Calculated properties

tetragonal TlAlF4 (P4/mmm) was studied in RPBE, where its volume equals 15.6 Å³/atom. Experiment gives it a volume of 13.87 Å³/atom (diffraction).
trigonal SnSi3C2Ge2 (P3m1) was studied in rVV10, where its volume equals 16.7 Å³/atom.
Within PBE+D3(BJ), TaWS2Se2 (P3m1) is found to have a volume of 19.3 Å³/atom.
Within MACE-MPA-0 (machine-learned potential), hexagonal VHI (P63/mmc) (P = 4 GPa) is found to have a volume of 21.2 Å³/atom.
rhombohedral Hf3TiN4 (R-3m) (under biaxial strain of +0.8% in the (10-10) plane) was studied in DFT (PBEsol), where its volume equals 11.1 Å³/atom.
trigonal GaAl2 (P-3m1) was studied in DFT (PBEsol), where its volume equals 16.7 Å³/atom.
monoclinic Si4SSe7 (C2) was studied in r2SCAN meta-GGA, where its volume equals 26.0 Å³/atom.
fluorite-type ScH2 (Fm-3m) was studied in DFT (PBEsol), where its volume equals 8.8 Å³/atom. In the lab, it shows a volume of 9.12 Å³/atom (diffraction).